## half-Heusler ScNiSb (#216), [001] axis strained uniaxially by -1.2%
GGA-PBEsol results
volume: 18.2 Å³ per atom

## KLaS2 (R-3m), at 1.5 GPa
GGA-PBEsol results
volume: 27.2 Å³ per atom
measured: KLaS2 (R-3m) at ambient pressure: volume 28.79 Å³/atom (300 K, diffraction)

## wurtzite cadmium selenide (#186)
HSE results
calculated smallest direct gap: 1.573 eV
measured: band gap 1.73 eV (wurtzite, at Γ)

## LaAg3B2 (#191)
GGA-PBEsol results
density: 8.643 g/cm³
mean distance to the nearest neighbour: 2.448 Å
lattice constant a: 5.837 Å
lattice constant c: 3.152 Å
mean distance from the Ag site to its 4 nearest neighbours: 2.307 Å

## calcite calcium carbonate (#167), +0.8% isotropic strain within the (0001) plane
PW91 results
volume: 12.7 Å³ per atom
measured: unstrained CaCO3 (R-3c): volume 12.25 Å³/atom (297 K, diffraction)

## CaIn2 (#194)
GGA-PBE results
density of states within about 0.4 eV of the Fermi level: 0.208 states/eV per atom

## YGa2 (#191), (11-20) in-plane biaxial strain of -2.25%, no out-of-plane cell relaxation
GGA-PBEsol results
lowest optical phonon at the zone centre (negative if imaginary): 42.03 cm⁻¹

## LiCdN (F-43m), on the lattice of LiZnN
GGA-PBEsol results
mean distance to the nearest neighbour: 2.100 Å
mean distance from the Cd site to its 4 nearest neighbours: 2.100 Å